Calculated properties

[rVV10] orthorhombic GaInSe2 (space group Pmma, orthorhombic): volume = 28 Å³ per atom
[r2SCAN meta-GGA] rammelsbergite (NiAs2): volume = 16 Å³ per atom [measured: volume = 16.29 Å³/atom (diffraction)]
[rev-vdW-DF2] PtSe2 (space group R-3m): volume = 23 Å³ per atom [measured: PtSe2 (P-3m1): volume = 20.18 Å³/atom (diffraction)]
[r2SCAN+D3(BJ)] monoclinic CuSO4 (space group P21/m, monoclinic) (remark: not the ground state): volume = 12 Å³ per atom [measured: CuSO4 (Pnma): volume = 11.27 Å³/atom (100 K, diffraction)]
[HSE06+D3(BJ)] Ta3TeSe5 (space group Cm): volume = 21 Å³ per atom
[DFT (PBEsol)] cubic NiRuNbMg (space group F-43m, cubic): volume = 14 Å³ per atom
[MACE-MPA-0 (machine-learned potential)] tetragonal ZnLiRbTe2 (space group I-4m2, tetragonal): volume = 31 Å³ per atom
[r2SCAN meta-GGA] cubic MnCs2Br6 (space group Fm-3m, cubic): volume = 34 Å³ per atom
[r2SCAN+D3(BJ)] orthorhombic Sb (space group Imma, orthorhombic): volume = 30 Å³ per atom [measured: Sb (R-3m): volume = 30.21 Å³/atom (299 K, diffraction)]
[r2SCAN meta-GGA] orthorhombic ZnBeTe2 (space group Pmc21, orthorhombic): volume = 25 Å³ per atom
[r2SCAN meta-GGA] rhombohedral B4P2AsSb (space group R3m, rhombohedral): volume = 14 Å³ per atom
[r2SCAN meta-GGA] rhombohedral BiScSr2O6 (space group R-3, rhombohedral): volume = 14 Å³ per atom
[HSE06 hybrid DFT] rhombohedral NbTaSr3O8 (space group R3m, rhombohedral): volume = 16 Å³ per atom
[EAM (force field)] Co4PtNi4 (space group I4/mmm): volume = 11 Å³ per atom
[DFT (PBEsol)] triclinic Ba2Sb3AsP2 (space group P1, triclinic): volume = 30 Å³ per atom
[TPSS] cubic Rh4Ti4As3P (space group P-43m, cubic): volume = 17 Å³ per atom